Computed values

* ScIn2N3 [Immm]: RPA@r2SCAN ΔEf -0.59 eV per atom
* CsNdS2 [P6_3/mmc], +3% (0001) biaxial strain: PBEsol net spin moment 0.75 Bohr magnetons per atom
* Rb3NaI8 [Cm]: r2SCAN (remark: without LO-TO splitting) highest-frequency Γ mode without LO–TO splitting 154 1/cm
* HfLi2 [P6/mmm]: r2SCAN cell volume per atom 18.8 A^3/atom
* distrontium stannate [Pbam]: vdW-DF3-opt1 cell volume per atom 14.7 A^3/atom
* TiTe2S [P2_1/m]: HSE06+D3(BJ) mean density of states in a window of roughly ±0.4 eV centred on EF 0.171 states/eV per atom, E_mix (ref. TiS3 and TiTe3, both P21/m) -3.058 meV per atom
* La2PdCuGe2 [P-6m2], pressure: 3 GPa: optPBE-vdW calculated bandgap 0.00 eV
* Zr2NiSi2 [P4/mbm]: r2SCAN cell volume per atom 16.1 A^3/atom
* delafossite copper scandium oxide [R-3m]: r2SCAN cell volume per atom 12.9 A^3/atom [measured: volume 12.75 Å³/atom (diffraction)]
* MgLaAgAu [R3m]: PBEsol second-order elastic constant C13 53.09 GPa, second-order elastic constant C33 75.20 GPa, second-order elastic constant C44 29.53 GPa, intraband plasma frequency ωp (isotropic average) 4.999 eV, ωp (basal plane) 5.530 eV, intraband plasma energy for polarisation parallel to the c axis 3.718 eV
* TiTeH2 [Cm]: r2SCAN calculated bandgap 0.00 eV
* LaRuGeN [P4/nmm]: HSE06 second-order elastic constant C33 266.6 GPa, second-order elastic constant C44 71.99 GPa, Poisson's ratio (Voigt–Reuss–Hill average) 0.327, longitudinal sound velocity vl (polycrystalline) 5.290 km/s, vt (polycrystal) 2.682 km/s, θD from elastic constants 345.8 K